formula, symmetry, case, method, remark, result, experimental value
BeTe (beryllium telluride), #216, "+1.6% (001) biaxial strain, out-of-plane dimension fixed", DFT-PBEsol, -, mean distance to the nearest neighbour 2.454 Å; shortest distance from Te to its first shell of neighbours 2.454 Å; longest distance from Te to its first shell of neighbours 2.454 Å, -
TiHfN₂, #166, -, DFT-PBEsol, -, volume 10.4 Å³ per atom, -
B₂NAs, #115, [110] axis strained uniaxially by -3%, DFT-r2SCAN, -, lattice constant a 2.957 Å; lattice constant c 4.303 Å; density 4.883 g/cm³; mean distance to the nearest neighbour 1.771 Å; shortest distance from As to its first shell of neighbours 1.971 Å; longest distance from As to its first shell of neighbours 1.971 Å, -
WC-type zirconium monotelluride, -, -, PET-OMAD-S (machine-learned potential), -, bulk modulus 100 GPa, -
rock-salt zirconium mononitride, -, +1.2% (001) biaxial strain, DFT-r2SCAN, -, resistivity at 300 K 16.2 μΩ cm, "unstrained ZrN (fcc, Fm-3m): resistivity = 21 μΩ cm"
L12 Pd₃Ti, #221, [001] axis strained uniaxially by +0.8%, DFT-r2SCAN, -, "mean Fermi velocity 2.675 10⁵ m/s; Drude plasma energy (mean over directions) 2.675 eV; Drude plasma energy (in the basal plane) 2.660 eV; Drude plasma energy (along c) 2.704 eV; resistivity times mean free path, ρλ (mean over directions) 30.98 10⁻¹⁶ Ω m²; resistivity times mean free path, ρλ (in the basal plane) 31.07 10⁻¹⁶ Ω m²", -
Si₂GeSn, #42, [010] axis strained uniaxially by -1.5%, DFT-PBEsol, -, transverse speed of sound in a polycrystal 2.776 km/s; elastic Debye temperature 315.2 K, -
inverse perovskite InTi₃N, -, -, PET-OMAD-S (machine-learned potential), -, longitudinal speed of sound in a polycrystal 5.739 km/s; transverse speed of sound in a polycrystal 2.703 km/s; elastic Debye temperature 373.2 K, -
wurtzite zinc(II) oxide, -, +1.2% (0001) biaxial strain, WC, -, calculated smallest direct gap 0.723 eV, unstrained ZnO (P63mc): band gap = 3.37 eV (300 K)
SnGe, #216, "+3% (001) biaxial strain, out-of-plane dimension fixed", WC, -, "density of states within about 0.2 eV of the Fermi level 0.079 states/eV per atom; energy relative to the unstrained cell 17.36 meV/atom; mean in-plane stress, positive in tension 3.049 GPa", -
GaBaGeH, #156, -, PET-OMAD-S (machine-learned potential), -, volume 20.6 Å³ per atom, -
fcc copper, -, [111] axis strained uniaxially by +1%, DFT-PBEsol, -, lattice constant a 3.568 Å; density 9.293 g/cm³; mean distance to the nearest neighbour 2.512 Å; shortest distance from Cu to its first shell of neighbours 2.512 Å; longest distance from Cu to its first shell of neighbours 2.534 Å; mean transverse strain -0.279 %, "unstrained Cu (Fm-3m): density = 8.89 g/cm³ (rolled); unstrained Cu (cubic, Fm-3m): a = 3.61 Å"
Al₂PAs, #156, -1.2% (112̄0) biaxial strain, DFT-HSE06, -, calculated band gap 2.15 eV, -
Al2PSb, P-4m2, at 1 GPa, DFT-PBEsol, -, change in volume -1.429 %, -
hcp Mg, P63/mmc, -, WC, -, volume 22.5 Å³ per atom, volume = 23.79 Å³/atom (diffraction)
delafossite CuYO₂, #166, -, PET-OMAD-S+D3(BJ) (machine-learned potential), -, mean lattice thermal conductivity at 300 K 14.00 W/(m K); lattice thermal conductivity across the c axis at 300 K 13.03 W/(m K); lattice thermal conductivity along the c axis at 300 K 15.94 W/(m K); mean lattice thermal conductivity at 300 K with a single isotope of each element 14.13 W/(m K), -
rock-salt magnesium sulphide, -, -, DFT-PBEsol, without LO-TO splitting, highest zone-center phonon frequency 245 cm⁻¹, highest zone-centre phonon = 240 cm⁻¹ (infrared spectroscopy)
CuBa₂O₂Cl, #166, -, DFT-PBEsol, without LO-TO splitting, highest zone-center phonon frequency 645 cm⁻¹, -
zinc-blende aluminium phosphide, -, at 8 GPa, DFT-PBEsol, -, mean electron effective mass 0.30 electron masses, -
ZnIn₂O₄ (zinc indate), #227, fixed ZnGa₂O₄ cell, PW91, -, calculated smallest direct gap 2.313 eV, -
3C-carborundum, -, -, PBE+D3(BJ), -, mean electron effective mass 0.28 electron masses, electron mass = 0.31 m_e (zincblende)
K₂PtBr₄ (potassium tetrabromoplatinate), #123, -, DFT-PBEsol, without LO-TO splitting, highest zone-center phonon frequency 236 cm⁻¹, "highest zone-centre phonon = 232 cm⁻¹ (powder, far-infrared transmission)"
SiGeO₄, #109, -, DFT-PBEsol, -, density 5.280 g/cm³; mean distance to the nearest neighbour 1.791 Å; lattice constant a 6.096 Å; lattice constant c 5.576 Å; mean distance from Ge to its 6 nearest neighbours 1.877 Å; mean distance from Si to its 6 nearest neighbours 1.805 Å, -
CsCl-type GaCo, -, -, DFT-PBEsol, -, bulk modulus 204 GPa, -